Simulation summary

FeCuN (P4/nmm), at 4 GPa by HSE06 (remark: without LO-TO splitting) => top optical phonon 556 cm-1
NbIr5 (Cmmm) by LDA (remark: doubtful: it includes the strain energy of another functional's geometry) => energy of formation -0.36 eV/atom
cubic AuBiSr₂ (Fm-3m) by SOGGA => energy of formation -0.79 eV/atom
rhombohedral Al₅As₅In₂P₂ (R3m) by r2SCAN => theoretical band gap 1.29 eV
tetragonal AlGaN₂ (P-4m2), under biaxial strain of +1.6% in the (001) plane, other dimensions fixed by r2SCANh => theoretical band gap 3.75 eV
HfTiSe2Te2 (P-3m1) by HSE06+D3(BJ) => volume 23.7 Å³/atom
hexagonal BaGeZn (P6₃/mmc), under biaxial strain of +0.8% in the (0001) plane by r2SCAN => volume 27.9 Å³/atom; vs observed: unstrained BaGeZn (P63/mmc): volume 27.68 Å³/atom (diffraction)
tetragonal Fe₂InMoN (P4/mmm) by r2SCAN+rVV10 => net moment 0.82 μB/atom
rhombohedral Lu₂STe (R3m) by HSE06 (remark: doubtful: it includes the strain energy of another functional's geometry) => energy of formation -1.70 eV/atom
trigonal GaNPSb (P3m1), at the lattice parameters of GaAlNP by r2SCAN => density of states within about 0.2 eV of the Fermi level 0.185 states/eV per atom
WO3 (P4/nmm), -2.4% biaxial strain in the (100) plane by HSE06 => volume 13.5 Å³/atom; vs observed: unstrained WO3 (P4/nmm): volume 13.83 Å³/atom (diffraction)
monoclinic CsHTe (P2₁/m) by PBEsol => energy of formation -0.54 eV/atom